2H-WSSe (P63mc)
functional: HSE
calculated band gap: 1.29 eV
experimental value: WSSe (P3m1): optical gap = 1.9 eV (film, 1 layer, 0 K, photoluminescence)

Co$_{4}$B$_{3}$ (C2/c)
functional: PET-OMat-S (machine-learned potential)
shear modulus (VRH average): 96.31 GPa
VRH Young's modulus: 257.2 GPa
ν$_{VRH}$: 0.335
longitudinal wave velocity of the polycrystalline aggregate: 7.109 km s⁻¹
transverse sound velocity v$_{t}$ of the polycrystalline aggregate: 3.539 km s⁻¹
elastic Debye temperature θ$_{D}$: 584.6 K

Ba2ZnWO6 (Fm-3m)
functional: PET-MAD-S 1.6+D3(BJ) (machine-learned potential)
volume: 13.3 Å³ per atom
experimental value: volume = 13.37 Å³/atom (diffraction)

LaScBi2O6 (R3)
functional: SevenNet-0+D3(BJ) (machine-learned potential)
frequency of the lowest Γ-point optical mode (negative values denote imaginary frequencies): 77.68 cm⁻¹

ordered Ga$_{0.5}$Al$_{0.5}$Sb (Cm), uniaxial strain ∥ [100]: +1.2%
functional: GGA-PBEsol
volume: 29.1 Å³ per atom

lanthanum lutetium oxide (P3m1), uniaxial strain ∥ [0001]: +0.8%
functional: AM05
calculated band gap: 4.23 eV
experimental value: unstrained LaLuO3 (perovskite, Pnma): optical gap = 5.6 eV

rock-salt columbium carbide, -4.5% biaxial strain in (111), no Poisson relaxation
functional: GGA-PBEsol
frequency of the lowest Γ-point optical mode (negative values denote imaginary frequencies): 638.5 cm⁻¹

LiBTe$_{2}$ (P3m1)
functional: DFT-LDA
DOS within ~0.2 eV of E$_{F}$: 0.337 states/eV per atom
average band velocity magnitude at E$_{F}$: 3.999 10⁵ m/s

Ga$_{2}$AlSb$_{3}$ (I$\bar{4}$m2)
functional: DFT-LDA
electron band mass: 0.04 mₑ

Cd2Bi (P6/mmm)
functional: DFT-LDA
remark: doubtful
DOS within ~0.2 eV of E$_{F}$: 0.556 states/eV per atom
average band velocity magnitude at E$_{F}$: 8.311 10⁵ m/s

CoCu (Pm-3m)
functional: GGA-PBE
DOS within ~0.2 eV of E$_{F}$: 0.936 states/eV per atom
average band velocity magnitude at E$_{F}$: 3.012 10⁵ m/s
spin polarization P close to the Fermi level: -68.04 %
largest on-site spin moment: 1.494 Bohr magnetons

ordered Sn$_{0.5}$Ge$_{0.5}$SSe, 2D sheet
functional: SevenNet-0 (machine-learned potential)
E$_{f}$: -0.30 eV/atom

ordered InAs$_{0.5}$Sb$_{0.5}$ (Cc)
functional: DFT-LDA
remark: doubtful: it includes the strain energy of another functional's geometry
total-energy difference E − E(ordered P3m1): -3.195 meV per atom

CaMgAsBr (Pmm2)
functional: GGA-PBE
volume: 33.5 Å³ per atom

lanthanum scandium oxide (P3m1), under 4.5 GPa
functional: HSE
calculated minimum direct band gap: 5.427 eV
experimental value: LaScO3 (Pnma) at ambient pressure: band gap = 6.0 eV (onset of optical conductivity)

PdMg$_{4}$ (Ccce)
functional: r2SCAN+rVV10
volume: 21.6 Å³ per atom

Co15In4Ge (P4/mmm)
functional: GGA-PBE
volume: 12.8 Å³ per atom

LiF$_{2}$H (R$\bar{3}$m), biaxially strained by -2% in the (0001) plane
functional: PBE+D3(BJ)
volume: 8.2 Å³ per atom

V$_{2}$TaTiC$_{4}$ (P2/c), biaxially strained by -1.5% in the (100) plane
functional: GFN1-xTB (tight binding)
remark: doubtful: it relaxed to a cell whose proportions differ from the given one's by over 8%
volume: 8.2 Å³ per atom

HfVN2 (P-6m2)
functional: GGA-PBEsol
bulk modulus: 294 GPa

ordered Cs$_{0.5}$Li$_{0.5}$PbCl$_{3}$ (P4/mmm), under 1.5 GPa
functional: HSE06@PBE
calculated minimum direct band gap: 2.805 eV

ordered Ba$_{3}$Si$_{0.5}$Ge$_{0.5}$O$_{5}$ (I$\bar{4}$2m), biaxially strained by -1% in the (110) plane
functional: r²SCAN
volume: 16.8 Å³ per atom

ordered W$_{0.5}$Mo$_{0.5}$Si$_{2}$ (P2), biaxially strained by +0.8% in the (010) plane
functional: SevenNet-0 (machine-learned potential)
volume: 13.7 Å³ per atom

MoSeTe (R3m)
functional: PBE+D3(BJ)
shear modulus (VRH average): 40.13 GPa
VRH Young's modulus: 96.34 GPa
elastic constant C$_{11}$: 160.1 GPa
elastic constant C$_{12}$: 36.22 GPa
elastic constant C$_{13}$: 20.36 GPa

ordered LiCl$_{0.75}$Br$_{0.25}$ (P4/mmm)
functional: SevenNet-0 (machine-learned potential)
E$_{f}$: -1.55 eV/atom

GaSbSe$_{3}$ (Pnma)
functional: PBE+D3(BJ)
density: 5.354 g/cm3
mean nearest-neighbour distance: 2.470 Å
lattice parameter a: 13.33 Å
cell length b: 3.953 Å
unit-cell parameter c: 10.08 Å
average nearest-neighbor distance at the 6-coordinate Ga site: 2.738 Å

CaI2, sheet
functional: HSE06@PBE
calculated band gap: 5.07 eV

ScAlAs$_{2}$ (P4/mmm)
functional: r2SCAN+rVV10
calculated band gap: 0.00 eV

MnFeGe$_{4}$ (I422), biaxially strained by -2% in the (100) plane
functional: SevenNet-l3i5 (machine-learned potential)
volume: 14.3 Å³ per atom

ZnGeTe$_{2}$ (P4/mmm)
functional: GGA-PBE
DOS within ~0.2 eV of E$_{F}$: 0.252 states/eV per atom
average band velocity magnitude at E$_{F}$: 5.705 10⁵ m/s

InGaO$_{3}$ (R3c), uniaxial strain ∥ [0001]: +1.5%
functional: r²SCAN
remark: without LO-TO splitting
highest Γ-point phonon frequency: 650 cm⁻¹

Pt3TeSSe4, sheet, +1.6% uniaxial strain along a shortest lattice vector
functional: HSE06@PBE
remark: doubtful
valence band maximum below the vacuum level: 6.15 eV